First-principles data

[DFT (PBE)] LaSn [Cmcm]: crystallographic density Dx = 6.61 g/cm^3, energy above the lowest-energy combination of other phases = -27 meV/atom, cohesion energy = 4.51 eV atom⁻¹, DOS at the Fermi level = 0.81 per eV per atom
[r2SCAN+rVV10] ZrGeTe [I4/mmm]: ΔHf = -0.88 eV atom⁻¹
[DFT (PBE)] B2 ScPd, (211)-oriented surface: specific surface energy = 1.32 J/m²
[r2SCAN meta-GGA] rhombohedral Zr2Al4C5 [R-3m]: volume per atom = 12.0 Å³/atom; vs expt.: Zr2Al4C5 (R3m): volume 11.86 Å³/atom (diffraction)
[r2SCAN's bands with HSE06's correction to the gap (without spin-orbit coupling)] cubic Ca26MgO27 [Fm-3m], temperature: 300, doping: 20: calculated band gap of the band structure used (negative for band overlap) = 5.37 eV
[VASP (PBEsol)] Na-doped SnS (10^19.6 cm⁻³) grown at 500 °C with an anion share of 1: log10 of the p-type carrier density in 1/cm³ = 19.82, log₁₀(compensating charge density/cm⁻³) = 12.66, supersaturation Δμ = -0.300 eV
[VASP (PBEsol with hybrid band edges)] Be-doped BP (10^19 cm⁻³) grown at 1100 °C with an anion share of 0.5: log10 of the p-type carrier density in 1/cm³ = 18.76, log₁₀ solid solubility (cm⁻³) = 18.90, supersaturation Δμ = 0.0536 eV
[HSE06 hybrid DFT] orthorhombic AgAlSeS [I212121]: calculated band gap = 2.71 eV
[HSE06 hybrid DFT] monoclinic NaAsSe2 [Cc]: calculated Eg (direct) = 1.82 eV; vs expt.: NaAsSe2 (Pc): optical gap 1.87 eV (roughly, from a Tauc plot that assumes a direct gap, at room temperature, by diffuse reflectance, on a powder)
[VASP (PBEsol with hybrid band edges)] gallium-doped GeO2 with a dopant concentration of 10^18 cm⁻³, annealed at 1000 °C after growth at 1000 °C, an anion share of 1 and a hydrogen partial pressure of 10^0 bar (remark: hydrogen from H2 or its compound with the anion, whichever gives it the lower chemical potential): EA − EV = 0.178 eV
[r2SCAN meta-GGA] α-sodium aluminum dioxide [R-3m]: volume per atom = 9.3 Å³/atom
[r2SCAN+rVV10] cubic Sr3SnSe4 [I-43m]: total magnetic moment per atom = 0.00 μ_B/atom